Calculated properties

Pt4S3Se5 (space group P3m1) | PBE (remark: doubtful: it includes the strain energy of another functional's geometry) | heat of formation: -0.35 eV atom⁻¹
orthorhombic Ga<sub>3</sub>Al<sub>2</sub>N<sub>2</sub>Sb<sub>3</sub> (space group Imm2, #44) | r²SCAN (remark: doubtful: it includes the strain energy of another functional's geometry) | heat of formation: -0.16 eV atom⁻¹
hexagonal GdNdFe<sub>12</sub>P<sub>7</sub> (space group P-6, #174) | PBE+U | heat of formation: -0.69 eV atom⁻¹
hexagonal Pb<sub>3</sub>Si<sub>3</sub>P<sub>8</sub> (space group P-6, #174) | PBEsol | heat of formation: 0.32 eV atom⁻¹
tetragonal BaSc<sub>2</sub>ZrO<sub>6</sub> (space group P4/mmm, #123) | SevenNet-0+D3(BJ) (machine-learned potential) | heat of formation: -3.02 eV atom⁻¹
RhCo3 (space group Pm-3m) | PBEsol (remark: doubtful: it includes the strain energy of another functional's geometry) | heat of formation: 0.08 eV atom⁻¹
rhombohedral ScInAl<sub>2</sub>O<sub>6</sub> (space group R32, #155), ordered, space group R32, 0% unlike pairs | MACE-MPA-0 (machine-learned potential) | heat of formation: -2.85 eV atom⁻¹
monoclinic GaTaCl<sub>8</sub> (space group P2, #3) | LAK (remark: doubtful: it includes the strain energy of another functional's geometry) | heat of formation: -1.56 eV atom⁻¹
trigonal SnHgZnTe<sub>3</sub> (space group P3m1, #156) | PET-OMAD-S (machine-learned potential) | heat of formation: -0.15 eV atom⁻¹
monoclinic SrCr<sub>2</sub>Ga<sub>2</sub>O<sub>7</sub> (space group C2/c, #15) | PBE+U | heat of formation: -2.37 eV atom⁻¹
hexagonal HoEuGa<sub>6</sub> (space group P6<sub>3</sub>/mmc, #194) | PBE+U | heat of formation: -0.40 eV atom⁻¹
TaNb4C5 (space group C2/m) | PBEsol | heat of formation: -0.65 eV atom⁻¹
Ag2BaMgP2O8 (space group P-3m1) | TPSS (remark: doubtful: it includes the strain energy of another functional's geometry) | heat of formation: -2.11 eV atom⁻¹
monoclinic PtFe<sub>4</sub>O<sub>5</sub> (space group P2/m, #10) | PBE+U | heat of formation: -1.26 eV atom⁻¹
rhombohedral NaLiBi<sub>2</sub>O<sub>6</sub> (space group R3, #146) | PBE | heat of formation: -1.19 eV atom⁻¹
monoclinic CoAgCu<sub>2</sub> (space group P2, #3) | PBEsol | heat of formation: 0.26 eV atom⁻¹
monoclinic Sb<sub>3</sub>AlPAs<sub>3</sub> (space group Pm, #6) | PET-OMAD-S (machine-learned potential) | heat of formation: -0.01 eV atom⁻¹
hexagonal Ru<sub>2</sub>Pt (space group P6<sub>3</sub>/mmc, #194) | SevenNet-l3i5 (machine-learned potential) | heat of formation: 0.06 eV atom⁻¹
monoclinic Bi<sub>3</sub>MnNbO<sub>9</sub> (space group P2<sub>1</sub>, #4) | PBE+U | heat of formation: -2.05 eV atom⁻¹
orthorhombic BeGeCTe (space group I2<sub>1</sub>2<sub>1</sub>2<sub>1</sub>, #24) | PBEsol | heat of formation: 0.43 eV atom⁻¹
rhombohedral GaB<sub>12</sub>C<sub>2</sub> (space group R-3m, #166) | optB86b-vdW (remark: doubtful: it includes the strain energy of another functional's geometry) | heat of formation: 0.00 eV atom⁻¹
tetragonal Li<sub>2</sub>TaVO<sub>6</sub> (space group P4/m, #83) | PBE | heat of formation: -2.36 eV atom⁻¹
orthorhombic AlInAu<sub>2</sub>Sb<sub>4</sub> (space group P222, #16) | r²SCAN | heat of formation: 0.07 eV atom⁻¹
trigonal Ge<sub>3</sub>S<sub>2</sub>Se (space group P-3m1, #164) | PET-OMAD-S (machine-learned potential) | heat of formation: -0.26 eV atom⁻¹
KNaLi2Se2 (space group P4mm) | PET-OMat-S (machine-learned potential) | heat of formation: -1.18 eV atom⁻¹
hexagonal YNi<sub>2</sub>B (space group P6<sub>2</sub>22, #180) | PBE | heat of formation: -0.51 eV atom⁻¹
tetragonal Li<sub>2</sub>PbWO<sub>6</sub> (space group P4/m, #83) | PBEsol | heat of formation: -1.66 eV atom⁻¹
trigonal WMoCSi (space group P3m1, #156) | r²SCAN | heat of formation: -0.04 eV atom⁻¹
tetragonal CaNdV<sub>2</sub>O<sub>5</sub> (space group P4/mmm, #123) | r2SCAN+rVV10 (remark: doubtful: it includes the strain energy of another functional's geometry) | heat of formation: -2.97 eV atom⁻¹
CaAsTe3 (space group R-3) | r2SCAN+D3(BJ)-ATM (remark: doubtful: it includes the strain energy of another functional's geometry) | heat of formation: -0.65 eV atom⁻¹
cubic Pd<sub>3</sub>In (space group Pm-3m, #221) | PET-OMAD-S (machine-learned potential) | heat of formation: -0.45 eV atom⁻¹ [measured: Pd3In (I4/mmm): formation enthalpy = -212.6 kJ/mol (powder, 320 K, liquid-tin solution calorimetry)]
tetragonal Mg<sub>4</sub>SnS<sub>3</sub>Te<sub>2</sub> (space group I4mm, #107) | TPSS (remark: doubtful: it includes the strain energy of another functional's geometry) | heat of formation: -1.00 eV atom⁻¹